Calculated properties

We ran PBEsol+D3 on a (100)-oriented surface of In₃AsSb₂ in Imm2, #44 (film 9.2 angstroms in thickness) and found that its calculated bandgap energy is 0.78 eV.
When a (0001)-oriented surface of GaInO₃ in R3̄, #148 (film 14.1 angstroms in thickness) is calculated with r²SCAN, the calculated bandgap energy is 2.35 eV. Experimentally, bulk GaInO3 (β-Ga2O3 type, C2/m) has a band gap of 3.3 eV (approximate).
When a (110)-oriented surface of ordered Sc₀.₅In₀.₅N in P4/mmm, #123 (film 6.9 angstroms in thickness) is calculated with r²SCAN+SOC (remark: doubtful: so small a gap may close between the k-points), the calculated bandgap energy is 0.03 eV.
When the (100) surface of HfO2 in P42/nmc (14.1 Å film) is calculated with GGA-PBE, the calculated bandgap energy is 3.96 eV. As measured, bulk HfO2 (P21/c) has a band gap of 5.9 eV.
When a (112̄0)-oriented surface of InAl₂P₂As in P3m1, #156 (film 4.0 angstroms in thickness) is calculated with RPBE, the calculated bandgap energy is 2.03 eV.
When a (001) surface slab of GeO₂ (≈11 Å thick, O → S substitution at the outermost O sites) is calculated with PBE0@PBE, the calculated bandgap energy is 3.54 eV.
We ran GGA-PBEsol on SnGe2Si9 in Cm and found that its calculated bandgap energy is 0.31 eV.
We ran DFT-LDA on a (110) surface slab of ordered Mg₀.₅Zn₀.₅O (around 8 Å thick, {100} surface in the parent cubic setting) and found that its calculated bandgap energy is 1.24 eV.
We ran HSE on SnSSe in C2/m, #12 and found that its calculated bandgap energy is 1.43 eV. In the lab, SnSSe (alloy, P-3m1) shows a band gap of 1.59 eV (nanostructure, diffuse reflectance).
We ran GGA-PBEsol on ZrWN₂O₂ in C2/m, #12 and found that its calculated bandgap energy is 1.11 eV.
We ran HSE06@PBE on the (001) surface of rock-salt ZnO in Fm-3m (4.3 Å film) and found that its calculated bandgap energy is 2.50 eV. In experiments on bulk ZnO (hexagonal), the band gap is 3.3 eV (298 K, direct, approximate).
When a free-standing 2D crystal of BiSbSeTe₂ in R3m, #160 (1L nanosheet) is calculated with r²SCAN+D3(BJ), the calculated bandgap energy is 1.00 eV.
We ran GGA-PBE on a (101̄0)-oriented surface of wurtzite GaAs (film 3.5 angstroms in thickness) and found that its calculated bandgap energy is 1.85 eV. Experiment gives bulk GaAs (sphalerite, F-43m) a band gap of 1.42 eV (298 K).
When ordered Ta₀.₅Nb₀.₅NBr in P3m1, #156 is calculated with SCAN, the calculated bandgap energy is 0.00 eV.
We ran HSE on a (110)-oriented surface of CdO in F4̄3m, #216 (film 10.6 angstroms in thickness) and found that its calculated bandgap energy is 1.48 eV. Experiment gives bulk CdO (Fm-3m) a band gap of 0.8 eV.
When a (100)-oriented surface of Ga₃PBi₂ in Imm2, #44 (film 6.4 angstroms in thickness) is calculated with DFT-LDA, the calculated bandgap energy is 0.00 eV.
We ran HSE on a (110)-oriented surface of ordered Sc₀.₅Al₀.₅N in P4/mmm, #123 (film 8.7 angstroms in thickness) and found that its calculated bandgap energy is 2.46 eV.
When a free-standing 2D crystal of CuCl in P4₂/ncm, #138 (1L nanosheet) is calculated with HSE, the calculated bandgap energy is 4.10 eV. Experimentally, bulk CuCl (F-43m) has a band gap of 3.4 eV.
When the (0001) surface of SnGe in P-6m2 (14.1 Å film, hydrogen-capped) is calculated with GGA-PBE, the calculated bandgap energy is 0.00 eV.
When a (110)-oriented surface of orthorhombic tridymite (SiO₂) in C222₁, #20 (film 4.4 angstroms in thickness) is calculated with GGA-PBEsol, the calculated bandgap energy is 5.49 eV. In the lab, bulk SiO2 (phase not stated) shows a band gap of 9.0 eV (300 K).
When a free-standing 2D crystal of BN in P6̄m2, #187 (layer count 3) is calculated with HSE06@PBE, the calculated bandgap energy is 5.77 eV. Measurements on BN (P-6m2) find an optical gap of 5.83 eV (film, 1 layer, UV-vis absorption).
We ran PBE+D4 on a free-standing 2D crystal of GaTeCl in Pnnm, #58 (layer count 3) and found that its calculated bandgap energy is 2.17 eV.
We ran GGA-PBE on a free-standing 2D crystal of AlIn₃Ga₂Se₆ and found that its calculated bandgap energy is 1.72 eV.
We ran GW (G0W0@PBE) on Sb₂Se₂Te in C2/m, #12 and found that its calculated bandgap energy is 0.31 eV.
When zinc-blende Si₀.₅Ge₀.₅ is calculated with GW (G0W0@PBE), the calculated bandgap energy is 0.98 eV. Experimentally, Si0.5Ge0.5 (alloy, amorphous) has an optical gap of 1.45 eV (film, hydrogenated a-Si,Ge:H, about 50 at.% Ge, glow discharge, Tauc plot).
When a free-standing 2D crystal of vulcanite CuTe (layer count 4) is calculated with rVV10, the calculated bandgap energy is 0.00 eV.
We ran HSE06@PBE on the (010) surface of orthorhombic CaCl2 in Pnnm (12.8 Å film) and found that its calculated bandgap energy is 6.72 eV. In the lab, bulk CaCl2 (Pnnm) shows a band gap of 10.5 eV (single crystal, XPS and quantum yield).
When the (100) surface of LiGaSSe in Pmn21 (3.9 Å film) is calculated with HSE06@PBE, the calculated bandgap energy is 3.38 eV.
When a (010)-oriented surface of PtPdSi₂ in Pmc2₁, #26 (film 18.3 angstroms in thickness) is calculated with GGA-PBE, the calculated bandgap energy is 0.00 eV.
We ran PBE+D3 on a free-standing 2D crystal of LiInBr₂I₂ in P2/m, #10 (layer count 2) and found that its calculated bandgap energy is 1.57 eV.
When a (112̄0)-oriented surface of ordered Ga₀.₅Al₀.₅N in P3m1, #156 (film 4.7 angstroms in thickness) is calculated with HSE06@PBE, the calculated bandgap energy is 2.84 eV.
We ran GGA-PBE on a (101)-oriented surface of BaCr₂As₂ in I4/mmm, #139 (film 7.8 angstroms in thickness) (remark: not the ground state) and found that its calculated bandgap energy is 0.00 eV. Experiment gives bulk BaCr2As2 (I4/mmm) a band gap of 0 eV (a metal, no gap).